C7H7CoNO6 (C2/c): theory against experiment

### Volume
| source | value | notes |
|---|---|---|
| r²SCAN+rVV10 | 9.22 Å³/atom | calculated |
| experiment | 9.58 Å³/atom | 293 K, diffraction |